First-principles data

compound, symmetry, case, theory, remark, atomic volume [Å³ per atom], measured
Na4BaSr3As4, P-43m, -, r2SCAN, -, 32, -
LaRu2Si2N, I4/mmm, +3% uniaxial strain along [110], PBEsol, -, 16, -
Hf2Pt3Al, R-3m, -, HSE12s+SOC, -, 17, -
CdMnS2, Pmm2, -, HSE06, not the ground state, 24, -
Li₂ZrI₆, R3̄, -, r2SCAN+rVV10+SOC, -, 34, -
Ti₃Cu₂, I4/mmm, P = 4 GPa, HSE03, -, 14, -
GeSi, I4/mmm, -, LDA, -, 17, -
NiLa₃O, Pm3̄m, -, SevenNet-l3i5 (machine-learned potential), -, 26, -
Ni₂PtAg₃Bi₆, R3̄, (0001) plane strained biaxially by +1%, PBEsol, -, 23, -
beta-Si₃N₄, P6₃/m, (0001) plane strained biaxially by +1.5%, LDA, -, 10, "unstrained Si3N4 (P63/m): volume = 10.40 Å³/atom (295 K, diffraction)"
Au₂AgZn, P4/mmm, -, HISS, -, 17, -
Pb₃CdS₂Se₂, R3m, -, PET-MAD-S 1.6 (machine-learned potential), -, 26, -
ordered Cs₀.₄Li₀.₆At, C2/m, (100) plane strained biaxially by +3.6%, PBEsol, -, 42, -
Co₂Al₃, P3̄m1, -, r2SCAN+rVV10, -, 13, -
ordered Ga₀.₂Al₀.₈P₀.₄As₀.₆, I4̄m2, -, PET-MAD-S 1.6 (machine-learned potential), -, 22, -
HgSiS, Pmn2₁, -, PET-OMAD-S (machine-learned potential), -, 20, -
fcc Ir, -, (111) plane strained biaxially by +1.6%, PBEsol, -, 14, unstrained Ir (Fm-3m): volume = 14.15 Å³/atom (diffraction)
TiGaTa2C4, P2/m, -, r2SCAN+D3(BJ)+SOC, -, 11, -
RbCoSe₂, I4̄m2, -, HISS, -, 25, -
HgPbS2, P-4m2, -, PET-OMAD-S (machine-learned potential), -, 30, -
CrB-type NbB, Cmcm, (001) plane strained biaxially by +0.8%, r2SCAN, -, 12, unstrained NbB (Cmcm): volume = 11.39 Å³/atom (diffraction)
D022 Pd₃In, -, -, vdW-DF-cx, -, 16, -
ordered In₀.₂Ga₀.₄Al₀.₄As, I4̄m2, "ε_[110] = +3%, uniaxial", HSE06, -, 24, -
MgCuInTe2S, Cm, -, MACE-MPA-0 (machine-learned potential), -, 29, -
Zr₂Pt₂GaSb, I4̄2d, P = 2 GPa, HSE06, -, 20, -
Ga7P5Sb2, R3m, -, GFN1-xTB (tight binding), -, 24, -
CrNi₂, P6₃/mmc, -, r2SCAN, doubtful, 11, -
LiVO3, Cm, -, PBEsol, -, 15, -
InGa₂N₂As, Imm2, (001) plane strained biaxially by +1.5%, PBEsol, -, 16, -
Al₄N₃P, Pm, (001) plane strained biaxially by -1.5%, LDA, -, 12, -
NbAuLi, Cmme, P = 12 GPa, SG4, -, 14, -
LaIrSiP, P4/nmm, -, HSE06, -, 20, -